{"formula": "MgCuAl", "sg": "Imma", "xc": "PBEsol", "mean atomic volume [Å³ per atom]": 15.5}
{"formula": "Ti2NbRh3", "sg": "P4/mmm", "xc": "PBEsol", "formation energy from the elements [eV atom⁻¹]": -0.65}
{"formula": "Sb3Se2", "sg": "R-3m", "case": "-2.4% biaxial strain in the (0001) plane", "xc": "PBEsol", "remark": "without LO-TO splitting", "maximum zone-center phonon frequency (no LO-TO splitting) [cm-1]": 182}
{"formula": "In2AlN3", "sg": "P-3m1", "case": "+2.4% biaxial strain in the (0001) plane", "xc": "r²SCAN", "elastic strain energy [meV atom⁻¹]": 17.92, "average of the two in-plane principal stresses (tension taken as positive) [GPa]": 10.57}
{"formula": "ZnPb3S4", "sg": "C2/m", "xc": "r²SCAN", "remark": "doubtful: it relaxed to a cell whose proportions differ from the given one's by over 8%", "mh* (harmonic average over directions) [m0]": 0.298, "Voigt–Reuss–Hill shear modulus [GPa]": 17.12, "Hill-averaged Young's modulus [GPa]": 42.49, "Voigt-Reuss-Hill Poisson ratio ν_VRH": 0.241, "polycrystalline longitudinal sound velocity [km s⁻¹]": 2.764}
{"formula": "In3AlO6", "sg": "R3", "xc": "r²SCAN", "average electron effective mass [m0]": 0.24}
{"formula": "MoZr2N", "sg": "C2/m", "xc": "PBEsol", "mean atomic volume [Å³ per atom]": 16.2}
{"formula": "NiZn2Si", "sg": "I-4m2", "xc": "r²SCAN", "mean atomic volume [Å³ per atom]": 12.5}
{"formula": "Lu2PtPd", "sg": "Fm-3m", "xc": "HSE06", "remark": "doubtful: it includes the strain energy of another functional's geometry", "formation energy from the elements [eV atom⁻¹]": -1.24}
{"formula": "BiFeO3", "sg": "Pm", "xc": "LAK", "remark": "not the ground state", "maximum spin magnetic moment on a single atom [μ_B]": 4.101, "lab value": "BiFeO3 (R3c): ordered moment 3.9 μB (for Fe, give or take 0.2, including the spin that spreads onto neighbouring oxygen, at 5 K, by inelastic neutron scattering, on a single crystal)"}
{"formula": "In2BP3", "sg": "I-4m2", "case": "-1% biaxial strain in the (001) plane", "xc": "mTASK", "computed smallest valence-to-conduction band gap at the same k-point [eV]": 1.038}
{"formula": "Hg2GeSiAs4", "sg": "I-4", "xc": "r²SCAN", "remark": "without LO-TO splitting", "maximum zone-center phonon frequency (no LO-TO splitting) [cm-1]": 366}
{"formula": "Ca2Ni", "sg": "I4/mcm", "case": "on the lattice of Ca2Rh", "xc": "PBEsol", "⟨dNN⟩ [angstrom]": 2.974, "avg. NN distance at the Ni site (10 neighbors) [angstrom]": 2.995}
{"formula": "V4N3", "sg": "I4/mmm", "xc": "r²SCAN", "ρ [g/cm3]": 6.220, "⟨dNN⟩ [angstrom]": 2.006, "lattice parameter a [angstrom]": 4.062, "c-axis lattice parameter [angstrom]": 7.956, "average distance from the V site to the atoms in its nearest-neighbour shell [angstrom]": 2.021}
{"formula": "BaTe3", "sg": "Cmcm", "xc": "r²SCAN", "Voigt–Reuss–Hill shear modulus [GPa]": 6.79, "Hill-averaged Young's modulus [GPa]": 17.90, "Voigt-Reuss-Hill Poisson ratio ν_VRH": 0.317, "polycrystalline longitudinal sound velocity [km s⁻¹]": 2.216, "aggregate shear-wave velocity VS [km s⁻¹]": 1.146, "θD from the mean sound velocity [K]": 110.1}
{"formula": "YRuIr", "sg": "Imma", "case": "+3% biaxial strain in the (001) plane, other dimensions held", "xc": "PET-OMAD-S (machine-learned potential)", "min. optical phonon freq. at Γ (imag. as negative) [cm-1]": -40.41}